Simulation summary

Task: estimate the PBEsol, at 300 K with vibrations result for Li<sub>4</sub>PdHg<sub>2</sub>Cd (space group I4/mmm, no. 139).
Answer: PBEsol volume at 300 K including vibrational effects 16.44 A^3/atom

Q: What does r2SCAN, of the electrons alone, at long wavelengths give for Tl<sub>2</sub>SiF<sub>6</sub> (space group Fm-3m, no. 225)?
A: The RI is 1.594 and the Δn is 0.000.
Measurements on it find a refractive index of 1.546 (powder, at 589 nm, grain immersion in white light).